## SrS2 (C2/c), on the lattice of CaS2
HSE06 results
computed energy gap: 2.48 eV
measured: SrS2 (C2/c): band gap = 2.47 eV (nanostructure, diffuse reflectance)

## Au3Sn2In (P-6m2)
HSE06 results
DOS within ~0.2 eV of EF: 0.304 states/eV per atom

## NbRhAl2 (P4/mmm, tetragonal)
HSE06 results
remark: without LO-TO splitting
highest Γ-point phonon frequency: 389 cm^-1

## SrPbLaTaO6 (Cm, monoclinic)
SevenNet-0 (machine-learned potential) results
bulk modulus: 109 GPa

## MgAgP (P4/nmm, tetragonal)
LDA results
cell volume per atom: 16.8 Å³ per atom

## Mg6ZnO7 (I4/mmm, tetragonal), under biaxial strain of +0.8% in the (110) plane
PBEsol results
lowest Γ-point phonon frequency excluding acoustic modes (imaginary reported as negative): 107.3 cm^-1
average κL at room temperature: 18.80 W/m·K
phonon thermal conductivity perpendicular to the c-axis at room temperature: 22.19 W/m·K
directionally averaged lattice thermal conductivity at room temperature without isotope scattering: 19.70 W/m·K

## CaCuO2 (P4/mmm), +1.5% uniaxial strain along [110]
LDA results
DOS within ~0.2 eV of EF: 0.175 states/eV per atom
Fermi-surface average of vF: 6.687 10⁵ m/s
strain energy: 2.445 meV atom⁻¹
σ (uniaxial, tension positive): 4.975 GPa

## BaZnOTe (P63mc, hexagonal)
MS0 results
cell volume per atom: 25.9 Å³ per atom

## Ba2Y2LiAg3 (I4mm, tetragonal), -0.5% [001] uniaxial strain
r2SCAN results
remark: without LO-TO splitting
highest Γ-point phonon frequency: 295 cm^-1

## Ru2Ni4Al3Ge3 (I4/mmm)
SevenNet-0 (machine-learned potential) results
remark: doubtful: the cell and its end members may not have kept one structure
mixing energy relative to RuNi2Al3 and RuNi2Ge3 in the P4/mmm structure: -8.258 meV atom⁻¹

## Au4CaSb2 (R-3m, rhombohedral)
LDA results
heat of formation: -0.32 eV atom⁻¹

## Mo6RhAg (Pm-3, cubic)
PET-OMat-S (machine-learned potential) results
cell volume per atom: 15.7 Å³ per atom

## ZrTi2Te6 (P-31m, trigonal)
LDA results
DOS within ~0.2 eV of EF: 0.455 states/eV per atom

## Y6Zn3AlGa2 (Immm), +3.6% uniaxial strain along [001]
r2SCAN+D3(BJ)-ATM results
cell volume per atom: 23.0 Å³ per atom

## Cu2HgGeS2Te2 (Fmm2, orthorhombic), in the unit cell of Cu2HgSnS2Te2
r2SCAN results
DOS within ~0.2 eV of EF: 0.105 states/eV per atom

## CdAgPO4 (I-4, tetragonal)
r2SCAN results
computed energy gap: 1.73 eV